[LDA] (010)-oriented orthorhombic zinc germanium nitride surface [Pna2_1], thickness t = 9.6 Å: calculated band gap = 1.68 eV; vs measured: bulk ZnGeN2 (Pna21): band gap 3.4 eV (photoluminescence)
[r2SCAN] (110)-oriented zinc-blende aluminum antimonide surface, thickness t = 11.0 Å: calculated band gap = 0.82 eV; vs measured: bulk AlSb (F-43m): band gap 1.6 eV
[HSE06@PBE] Pb4SSe2Te, 2D form: calculated band gap = 1.62 eV
[HSE06@PBE] (11-20)-oriented CaFCl surface [P6_3/mmc], thickness t = 7.8 Å: calculated band gap = 6.85 eV